First-principles data

compound, space group, system, theory, average volume per atom [Å3/atom], measured
SnSi11, C222, -, GFN1-xTB (tight binding), 17, -
tsumoite (BiTe), -, (0001)-plane biaxial strain: +1.2%, LDA, 34, unstrained BiTe (P-3m1): volume 33.94 Å³/atom (diffraction)
CuBiOTe, P4/nmm, (001)-plane biaxial strain: +0.5%, r2SCAN, 20, -
Li6SbBi, R-3m, (0001)-plane biaxial strain: +0.5%, PET-OMAD-S+D3(BJ) (machine-learned potential), 16, -
InBP2, R3m, (0001)-plane biaxial strain: +1.2%, PBEsol, 18, -
NaCuTiN2, P-4m2, -, PBE, 14, -
14H-SiC, P3m1, -, WC, 10, volume 10.35 Å³/atom (diffraction)
Au2O3I, R-3m, at 8 GPa, PBEsol, 15, -
Ru7Pt3, Amm2, -1.2% uniaxial strain along [001], PET-MAD-S 1.6 (machine-learned potential), 14, -
Ni3Al4, C2/m, -1.2% biaxial strain in the (100) plane, PET-OMAD-S (machine-learned potential), 14, -
MgO, P4_2/mnm, under uniaxial strain of +1% in the [001] direction, SevenNet-l3i5+D3(BJ) (machine-learned potential), 12, unstrained MgO (Fm-3m): volume 9.34 Å³/atom (diffraction)
O3-type NaCoO2, -, -, PBEsol, 9, -
SnC, P6_3mc, -, r2SCAN, 16, -
Ir5Pd3Pb2Ge2, Pmm2, at 4.5 GPa, PET-OMat-S (machine-learned potential), 16, -
wurtzite ZnO, P63mc, -3% biaxial strain in the (11-20) plane, PBE, 12, "unstrained ZnO (P63mc): volume 11.90 Å³/atom (298 K, diffraction)"
MgZn2O3, Imm2, at 10 GPa, r2SCAN, 11, -
ordered Ge0.75Si0.25, P-4m2, under uniaxial strain of +1.5% in the [100] direction, LDA, 21, -
CSi3, C2/m, -, PET-MAD-S 1.6 (machine-learned potential), 15, -
Ca2OsH6, Fm-3m, -, PBEsol, 10, -
PdAuSn8, C222, -, SevenNet-0 (machine-learned potential), 26, -
HfNb2N3, P-3m1, at 2.5 GPa, PET-OMAD-S (machine-learned potential), 11, -
L10 PtPd, -, (001)-plane biaxial strain: -1.5%, vdW-DF-C09, 15, -
ordered Ge0.1Si0.9, Cm, under uniaxial strain of +2% in the [010] direction, Tersoff (force field), 20, -
ordered MoAs0.5P0.5, P-6m2, -, r2SCAN, 15, -
Cd5HgSe6, Cm, under uniaxial strain of +2.4% in the [100] direction, Stillinger-Weber (force field), 28, -
ordered Mg3Sb1.5As0.5, R-3m, at 2 GPa, SevenNet-0 (machine-learned potential), 26, -
Sn3GeSi2N8, Pm, (010)-plane biaxial strain: -0.75%, PBEsol, 13, -
Cu4Zn4AsP3, P-43m, (001)-plane biaxial strain: -1.5%, PBE, 16, -
ScInN2, R-3m, +1.5% uniaxial strain along [0001], r2SCAN, 12, -
MgCd3Hg3Te7, R3m, (0001)-plane biaxial strain: -1%, PBEsol, 34, -
ScBN2, P4/mmm, at 6 GPa, SevenNet-0 (machine-learned potential), 9, -
Na2Li2OI2, I4/mmm, -, PBEsol, 22, -